compound, space group, case, functional, remark, result, experiment
tetragonal BaLaTi₂O₅, "P4/mmm, tetragonal", -, r2SCAN, -, cell length a 3.986 Å; c-axis length 7.660 Å; D_calc 6.167 g/cm³; nearest-neighbor distance averaged over all atoms 2.159 Å, -
tetragonal La₂CuIrAs₂O₂, "P-4m2, tetragonal", "biaxial ε∥ = -1.5%, (001) plane", r2SCAN, -, cell length a 4.084 Å; c-axis length 8.655 Å; D_calc 8.229 g/cm³; nearest-neighbor distance averaged over all atoms 2.407 Å; minimum distance from Ir to its nearest neighbors 2.437 Å; distance from iridium to the furthest atom in its first coordination sphere 2.437 Å, -
monoclinic C₆H₄Br₂O₂Se, "Pc, monoclinic", pressurized to 1 GPa, r2SCAN+D3(BJ), -, cell length a 3.873 Å; lattice constant b 10.92 Å; c-axis length 9.591 Å; D_calc 2.983 g/cm³; nearest-neighbor distance averaged over all atoms 1.350 Å; minimum distance from O to its nearest neighbors 1.352 Å, "C6H4Br2O2Se (Pc): a = 4.015, b = 11.236 Å (120 K, X-ray diffraction, on the paper's own axes)"
WAlO4, C2/m, -, r2SCAN, -, cell length a 9.120 Å; lattice constant b 5.734 Å; c-axis length 4.565 Å; D_calc 7.654 g/cm³; nearest-neighbor distance averaged over all atoms 1.897 Å, "a = 9.069, b = 5.705, c = 4.541 Å (X-ray diffraction, on the paper's own axes), density = 7.69 g/cm³ (single crystal)"
trirutile magnesium ditantalate, -, "biaxial ε∥ = -3%, (001) plane", HSE06, -, cell length a 4.581 Å; c-axis length 9.373 Å; D_calc 8.141 g/cm³; nearest-neighbor distance averaged over all atoms 1.961 Å; minimum distance from O to its nearest neighbors 1.946 Å; distance from oxygen to the furthest atom in its first coordination sphere 2.093 Å, "unstrained MgTa2O6 (trirutile, P42/mnm): a = 4.713, c = 9.187 Å"
trigonal Cs₂PtF₆ (caesium hexafluoroplatinate(IV)), "P-3m1, trigonal", -, r2SCAN, -, cell length a 6.229 Å; c-axis length 4.983 Å; D_calc 5.701 g/cm³; nearest-neighbor distance averaged over all atoms 2.219 Å; minimum distance from Pt to its nearest neighbors 1.960 Å; distance from platinum to the furthest atom in its first coordination sphere 1.960 Å, "a = 6.225, c = 5.018 Å (298 K, powder X-ray diffraction)"
rhombohedral Pt₃PdSe₈, "R-3m, rhombohedral", -, r2SCAN+D3(BJ), -, cell length a 7.379 Å; c-axis length 17.06 Å; D_calc 8.195 g/cm³; nearest-neighbor distance averaged over all atoms 2.506 Å, -
tetragonal SO₃ (sulfur(VI) oxide), "P-42₁c, tetragonal", pressurized to 2 GPa, r2SCAN+D3(BJ), -, "cell length a 9.019 Å; c-axis length 4.702 Å; D_calc 2.781 g/cm³; nearest-neighbor distance averaged over all atoms 1.453 Å; ⟨dNN⟩ (S site, 4-fold coordination) 1.513 Å", "SO3 (gamma, Pna21) at ambient pressure: density = 2290 kg/m³, or 2.29 g/cm³ (263 K)"
Ga3B5N6Sb2, Pm, -, PBEsol, "doubtful: the cells may differ in a second way, such as a distortion that only some of them made, so their differences needn't come from the stated change", cell length a 5.041 Å; lattice constant b 6.089 Å; c-axis length 6.831 Å; D_calc 4.679 g/cm³; nearest-neighbor distance averaged over all atoms 1.603 Å; minimum distance from B to its nearest neighbors 1.391 Å, -
cubic LaN₂, "Fm-3m, cubic", -, r2SCAN, -, cell length a 5.836 Å; D_calc 5.577 g/cm³; nearest-neighbor distance averaged over all atoms 2.527 Å, -
CuSnCl3, Pm, -, HSE06, -, "cell length a 5.990 Å; lattice constant b 4.151 Å; c-axis length 6.079 Å; D_calc 3.253 g/cm³; nearest-neighbor distance averaged over all atoms 2.396 Å; ∠(a, c) of the conventional cell 102.9 °", -
rhombohedral CO₂ (carbon dioxide), "R-3m, rhombohedral", -, HSE06+D3, doubtful: two programs disagree under rVV10, cell length a 5.412 Å; c-axis length 5.481 Å, -
SrCaNi8Sn4, I422, +0.8% biaxial strain in the (110) plane, r2SCAN, -, cell length a 7.741 Å; c-axis length 7.813 Å; D_calc 7.606 g/cm³; nearest-neighbor distance averaged over all atoms 2.591 Å; minimum distance from Ca to its nearest neighbors 3.031 Å; distance from calcium to the furthest atom in its first coordination sphere 3.086 Å, -
trigonal Mn₂Rh₃Ge, "P-3m1, trigonal", -, PBEsol, -, cell length a 4.234 Å; c-axis length 5.200 Å; D_calc 10.10 g/cm³; nearest-neighbor distance averaged over all atoms 2.586 Å; minimum distance from Rh to its nearest neighbors 2.584 Å; distance from rhodium to the furthest atom in its first coordination sphere 2.610 Å, -
rhombohedral Y₆RuO₁₂, "R-3, rhombohedral", -, r2SCAN, -, cell length a 9.737 Å; c-axis length 9.323 Å; D_calc 5.378 g/cm³; nearest-neighbor distance averaged over all atoms 2.095 Å, -
orthorhombic Ag₂GeS₃, "Imm2, orthorhombic", -, PBEsol, -, cell length a 3.823 Å; lattice constant b 11.64 Å; c-axis length 5.838 Å; D_calc 4.916 g/cm³; nearest-neighbor distance averaged over all atoms 2.323 Å, "Ag2GeS3 (orthorhombic, Cmc21): density = 4.82 g/cm³ (experimental)"
orthorhombic TaW₃S₄Se₄, "Imm2, orthorhombic", -, r2SCAN+D3(BJ), -, cell length a 3.273 Å; lattice constant b 25.41 Å; c-axis length 5.664 Å; D_calc 8.296 g/cm³; nearest-neighbor distance averaged over all atoms 2.456 Å; minimum distance from S to its nearest neighbors 2.409 Å, -
monoclinic Ir₂Co, "C2/m, monoclinic", -, r2SCAN, -, "cell length a 9.710 Å; lattice constant b 2.697 Å; c-axis length 6.302 Å; D_calc 18.42 g/cm³; nearest-neighbor distance averaged over all atoms 2.590 Å; ∠(a, c) of the conventional cell 104.3 °", -
monoclinic ordered Ta₀.₂₅Nb₀.₇₅N, "P2₁/m, monoclinic", pressurized to 3 GPa, PBEsol, -, cell length a 6.199 Å; lattice constant b 4.342 Å; c-axis length 6.945 Å; D_calc 10.24 g/cm³; nearest-neighbor distance averaged over all atoms 2.131 Å, -
trigonal Cr₂BiTe₆, "P-31m, trigonal", non-spin-polarized, PBEsol, -, cell length a 6.966 Å; c-axis length 5.750 Å; D_calc 7.410 g/cm³; nearest-neighbor distance averaged over all atoms 2.671 Å, -
tetragonal ordered Ba₀.₇₅Sr₀.₂₅Mg, "P4/mmm, tetragonal", +1.5% axial strain in the [001] direction, r2SCAN, -, cell length a 4.342 Å; c-axis length 17.24 Å; D_calc 3.049 g/cm³; nearest-neighbor distance averaged over all atoms 3.727 Å; minimum distance from Ba to its nearest neighbors 3.781 Å; distance from barium to the furthest atom in its first coordination sphere 4.440 Å, -
orthorhombic Mn₅Co₆Ge, "Immm, orthorhombic", -, PBEsol, -, cell length a 3.977 Å; lattice constant b 5.639 Å; c-axis length 11.95 Å; D_calc 8.683 g/cm³; nearest-neighbor distance averaged over all atoms 2.429 Å; minimum distance from Co to its nearest neighbors 2.425 Å, -
orthorhombic Y₆AgIn₅, "Cmmm, orthorhombic", +1.6% axial strain in the [001] direction, r2SCAN, -, cell length a 5.271 Å; lattice constant b 15.82 Å; c-axis length 7.547 Å; D_calc 6.412 g/cm³; nearest-neighbor distance averaged over all atoms 3.207 Å; minimum distance from Y to its nearest neighbors 3.181 Å, -
rhombohedral Al₄BN₄As, "R3m, rhombohedral", pressurized to 1 GPa, r2SCAN, -, cell length a 2.950 Å; c-axis length 46.33 Å; D_calc 3.562 g/cm³; nearest-neighbor distance averaged over all atoms 1.838 Å; mean radius of the first coordination shell around the aluminum site 1.846 Å, -